When monoclinic ordered MoS1.75Se0.25 (space group Pm) (+2.25% uniaxial strain along [010]) is calculated with DFT-LDA, the calculated Eg^dir is 1.332 eV.

When monoclinic Ba4Y2ScAlSe10 (space group Cm) is calculated with DFT (PBEsol), the reciprocal of the direction-averaged inverse hole effective mass is 0.437 m₀.

We ran revPBE on orthorhombic CuS2 (space group Pnnm) (+0.5% uniaxial strain along [100]) and found that its atomic volume is 17 Å3/atom. As measured, unstrained CuS2 (P21) has a volume of 15.46 Å³/atom (293 K, diffraction).

When cubic ordered Sn0.25Si0.75C (space group P-43m) (+0.5% uniaxial strain along [111]) is calculated with GW (G₀W₀@PBE), the calculated Eg^dir is 2.447 eV.

When monoclinic ordered SnSe0.8Te0.2 (space group C2/m) is calculated with PET-OMat-S (machine-learned potential), the K0 is 43 GPa.

We ran DFT (PBEsol) on TiTaSi4 (space group Amm2) (+1.5% biaxial strain in the (001) plane, other dimensions held) and found that its calculated band gap Eg is 0.0 eV.

We ran DFT (PBE) on triclinic Y2Ga2AlInN6 (space group P1) (P1 order with 71% unlike pairs) and found that its lattice parameter a is 5.377 Å, its cell length b is 6.004 Å, its c is 6.020 Å, its mass per unit volume is 5.341 g cm⁻³ and its nearest-neighbor distance averaged over all atoms is 2.008 Å.

We ran DFT (PBEsol) on Cu2NiAg (space group R3m) and found that its atomic volume is 13 Å3/atom.

We ran DFT (PBEsol) on InBN2 (space group Pmn21) and found that its CBM effective mass is 0.32 m₀.

We ran MACE-MPA-0 (machine-learned potential) on Ti2NbVO8 (space group Cmm2) (+2.4% uniaxial strain along [010]) and found that its strain energy is 4.634 meV/atom and its σ_uniaxial (tensile > 0) is 5.336 GPa.

When tetragonal NaLiI6O16 (space group P-4) (+0.8% biaxial strain in the (100) plane) is calculated with RPBE, the calculated band gap Eg is 2.9 eV.

When AgCu2Al (space group F-43m) is calculated with PET-MAD-S 1.6 (machine-learned potential), the lowest zone-center optical phonon frequency (negative if imaginary) is 134.6 cm-1.

When cubic BP is calculated with GFN1-xTB (tight binding), the Hill shear modulus is 134.9 GPa, the isotropic Young's modulus in the Voigt–Reuss–Hill (VRH) scheme is 317.2 GPa, the C11 is 304.6 GPa, the C12 is 92.12 GPa, the C44 is 158.4 GPa and the isotropic Poisson ratio (VRH) is 0.175. In experiments on it, the shear modulus is 136 GPa, the Young's modulus is 324 GPa, the C11 is 354 GPa (single crystal, picosecond interferometry at room temperature), the C12 is 100 GPa (zincblende, 298 K, Brillouin scattering), the C44 is 160 GPa (293 K) and the Poisson's ratio is 0.19.

When Ga3Al3As2Sb4 (space group Cm) (-2.4% biaxial strain in the (100) plane) is calculated with r2SCAN meta-GGA, the longest Sb bond length in the first coordination shell is 2.671 Å and the εzz (z normal to the (100) plane) is 1.457 %.

We ran SevenNet-l3i5+D3(BJ) (machine-learned potential) on trigonal Mg2ZnO3 (space group P-3m1) (-3.6% uniaxial strain along [0001]) and found that its atomic volume is 9 Å3/atom.

We ran SevenNet-l3i5 (machine-learned potential) on cubic Pd3Ru (space group Pm-3m) and found that its E_form is 0.2 eV per atom.

We ran PET-OMAD-S (machine-learned potential) on monoclinic ordered Zr0.4Ti0.6N (space group C2/m) (+1.5% biaxial strain in the (001) plane, other dimensions held) and found that its strain energy is 8.205 meV/atom and its mean in-plane stress σ∥ (positive = tensile) is 8.189 GPa.

We ran DFT (PBE) on hexagonal Mn6GaBi (space group P-6m2) and found that its lattice parameter a is 5.419 Å, its c is 4.271 Å, its mass per unit volume is 9.299 g cm⁻³ and its nearest-neighbor distance averaged over all atoms is 2.534 Å.

We ran DFT (PBE) on Sr3Ti2HfO9 (space group P4/mmm) (+1.5% biaxial strain in the (001) plane) (remark: doubtful) and found that its reciprocal of the direction-averaged inverse hole effective mass is 1.327 m₀.

We ran PBE+U on cubic EuPd4Bi12 (space group Im-3) and found that its maximum local spin moment is 6.760 μB.

When Sc3InO6 (space group R3) (-3.6% uniaxial strain along [0001], other dimensions held) is calculated with DFT (PBE), the σ_uniaxial (tensile > 0) is -8.713 GPa.

We ran DFT-LDA on rhombohedral LiInNCl (space group R3m) (remark: doubtful: it includes the strain energy of another functional's geometry) and found that its E_form is -0.8 eV per atom.

When Sr3HfMoO7 (space group I4mm) is calculated with DFT (PBE), the density of electronic states g(E) within roughly 0.4 eV on either side of the Fermi level is 0.241 states/eV per atom and the electron spin polarization in an energy window around EF is 2.28 %.

When spinel CdGa2O4 (space group Fd-3m) is calculated with DFT-LDA, the reciprocal of the direction-averaged inverse hole effective mass is 1.492 m₀.

When trigonal ordered Sn0.75Si0.25S2 (space group P-3m1) (on the lattice of Sn3SiSe8) is calculated with HSE06 hybrid DFT, the calculated Eg^dir is 1.448 eV.

We ran DFT (PBE) on zinc-blende AlAs (space group F-43m) (-0.75% biaxial strain in the (001) plane) and found that its strain energy is 0.929 meV/atom and its mean in-plane stress σ∥ (positive = tensile) is -0.820 GPa.

When double perovskite LiSr2ReO6 (space group Fm-3m) is calculated with PET-OMAD-S (machine-learned potential), the atomic volume is 12 Å3/atom.

When orthorhombic Hf2PdPtGeSi (space group Pmm2) is calculated with PET-OMat-S (machine-learned potential), the atomic volume is 19 Å3/atom.

We ran DFT (PBE) on rhombohedral MgCoTi2O6 (space group R3) (+3.6% uniaxial strain along [1-100]) and found that its c is 13.90 Å, its mass per unit volume is 4.301 g cm⁻³, its nearest-neighbor distance averaged over all atoms is 1.917 Å, its minimum first-shell distance around O is 1.871 Å, its longest O bond length in the first coordination shell is 2.271 Å and its mean lateral strain ε_lat is -1.132 %.

We ran HSE06@PBE on monoclinic InGa2AlSe6 (space group Cm) and found that its calculated Eg^dir is 1.253 eV.

We ran PET-OMat-S (machine-learned potential) on orthorhombic Fe2Pt3PdNi2 (space group Pmm2) and found that its E_form is -0.2 eV per atom.

We ran DFT (PBEsol) on orthorhombic Cu6SbAsSe8 (space group Amm2) (+0.75% biaxial strain in the (001) plane) and found that its atomic volume is 22 Å3/atom.